Simulation summary

We ran a dielectric-dependent hybrid with spin–orbit coupling on the Ba0.5Pb0.5ZrO3–Ba0.5Sr0.5ZrO3 heterointerface on a (001) PbZrO3 substrate and found that its valence-band offset (first layer minus the second layer) is 0.868 eV, its calculated Eg(first layer) is 4.30 eV and its calculated Eg(second layer) is 5.49 eV.
We ran r2SCAN+rVV10 on the orthorhombic RuSb2 (010)/tetragonal MgF2 (110) interface and found that its work of separation per unit area is 0.275 J/m², its minimum atom–atom distance between film and substrate is 2.41 Å and its dipole-induced potential shift at the interface is 0.184 eV.
We ran r2SCAN+rVV10 on the tetragonal Pt3Ge (112)/half-Heusler YPtSb (110) interface and found that its minimum atom–atom distance between film and substrate is 2.38 Å and its dipole-induced potential shift at the interface is 1.48 eV.
We ran DFT-r2SCAN on the Pd/InAs (001) interface and found that its γ_int is -0.754 J/m².
We ran DFT-r2SCAN on V2AlC MAX phase and found that its ΔEf is -0.59 eV/atom. As measured, it has a formation enthalpy of -188 kJ/mol (give or take 0.037, at 298 K, from a reaction's equilibrium temperature).
We ran r2SCAN+rVV10 with HSE06 band edges on a tetragonal GeO2 (100)/tetragonal Ba2ZrO4 (001) junction and found that its valence-band offset (film minus the substrate) is -2.86 eV and its conduction-band offset (film minus the substrate) is -3.72 eV.
We ran DFT-r2SCAN on Ga4SnO8 (gallium tin oxide) (C2/m, No. 12) and found that its ΔEf is -2.03 eV/atom.
When I4/mmm In(110) on Aea2 Si2CN4(100) is calculated with r2SCAN+rVV10 (remark: this method failed a lab check: work of separation), the work of separation per unit area is 0.922 J/m².